Simulation summary

Q: What does PBEsol give for Co<sub>4</sub>Ni [#71]?
A: The formation energy is 0.01 eV per atom.

Q: What does r2SCAN give for Mg<sub>4</sub>TiIn [#38] (remark: doubtful: it includes the strain energy of another functional's geometry)?
A: The formation energy is 0.04 eV per atom.

Q: What does PBEsol give for Zr<sub>4</sub>TaWAu<sub>2</sub> [#123] (superlattice with a 1 + 1 repeat)?
A: The calculated band gap is 0.00 eV.

Q: What does r2SCAN give for La2Rh2Pd2BiSbAs2 [P21/m] (2 + 2 superlattice)?
A: The volume is 21.2 Å³ per atom.

Q: What does HISS give for MgZrCo<sub>4</sub> [#216]?
A: The calculated band gap is 0.00 eV.

Q: What does r2SCAN give for TaMo<sub>3</sub> [#225]?
A: The formation energy is -0.12 eV per atom.

Task: estimate the HSE06 result for Fe3AlSiGe [Pmma] (2 + 2 superlattice).
Answer: density of states within about 0.4 eV of the Fermi level 0.186 states/eV per atom

Task: estimate the DD-PBE0 result for BaPbTi<sub>2</sub>O<sub>6</sub> [#99] (superlattice with a 1 + 1 repeat).
Answer: onset of strong absorption (10 per μm) 4.246 eV, reflectance at 589 nm 17.59 %, refractive index at 589 nm 2.445, extinction coefficient at 589 nm 0.000, refractive index at 193 nm 2.245 and extinction coefficient at 193 nm 1.112

Task: estimate the r²SCAN+rVV10 result for Sr<sub>3</sub>NBi [#194].
Answer: calculated band gap 0.73 eV
As measured, Sr3NBi (Pm-3m) has an optical gap of 0.89 eV (at an unstated temperature, by diffuse reflectance, on a powder).

Q: What does PBEsol give for LiCu2Pd2In [P-4m2] (2 + 2 superlattice)?
A: The volume is 15.3 Å³ per atom.

Task: estimate the RPA@r²SCAN result for Ag3Pt [Pm-3m].
Answer: formation energy 0.01 eV per atom

Task: estimate the r²SCAN+D3(BJ) result for a sheet of In2O (two layers, parallel, In over O).
Answer: work function 4.26 eV

Q: What does r2SCAN give for RbAlAsH [#160]?
A: The volume is 23.2 Å³ per atom.

Task: estimate the HSE06 result for RbScSe<sub>2</sub> [#160].
Answer: density 4.324 g/cm³, mean distance to the nearest neighbour 2.903 Å, lattice constant a 4.007 Å, lattice constant c 23.89 Å and mean distance from Se to its 3 nearest neighbours 2.745 Å

Q: What does HSE06 give for chalcopyrite CuGaTe2 [I-42d]?
A: The mean electron effective mass is 0.10 electron masses.

Task: estimate the PBEsol result for NiPdAl [#127] (superlattice with a 1 + 1 repeat).
Answer: density of states within about 0.4 eV of the Fermi level 0.547 states/eV per atom

Task: estimate the HSE06 result for tetragonal KNbO<sub>3</sub>.
Answer: calculated band gap 2.95 eV

Task: estimate the MACE-MPA-0 (machine-learned potential) result for InIr<sub>5</sub> [#164].
Answer: elastic constant C44 89.29 GPa, highest zone-centre vibration of the computed cell 181.2 cm⁻¹, Poisson's ratio (Hill average) 0.322, longitudinal speed of sound in a polycrystal 4.824 km/s, transverse speed of sound in a polycrystal 2.473 km/s and elastic Debye temperature 333.3 K

Task: estimate the SCAN result for V<sub>4</sub>MnCrAl<sub>2</sub> [#115] (superlattice with a 1 + 1 repeat) (remark: doubtful: it includes the strain energy of another functional's geometry).
Answer: formation energy -0.15 eV per atom

Task: estimate the PBEsol result for MgZnC [#129] (superlattice with a 1 + 1 repeat) (remark: doubtful).
Answer: mean electronic relative permittivity 10.79 and long-wavelength refractive index (mean over directions) 3.284

Task: estimate the vdW-DF2 result for BaSrPb<sub>4</sub> [#10] (superlattice with a 1 + 1 repeat).
Answer: volume 40.8 Å³ per atom

Q: What does PET-OMat-S (machine-learned potential) give for BaSrSb<sub>4</sub> [#6] (superlattice with a 1 + 1 repeat)?
A: The volume is 34.6 Å³ per atom.

Task: estimate the r2SCAN result for Rb<sub>6</sub>TeSe<sub>5</sub> [#157].
Answer: lattice constant a 9.486 Å, lattice constant c 6.296 Å, density 3.503 g/cm³, mean distance to the nearest neighbour 2.993 Å and mean distance from Rb to its 6 nearest neighbours 3.553 Å

Q: What does HSE06 give for CuInTe<sub>2</sub> [#31]?
A: The volume is 30.7 Å³ per atom.
Measurements on CuInTe2 (I-42d) find a volume of 29.33 Å³/atom (diffraction).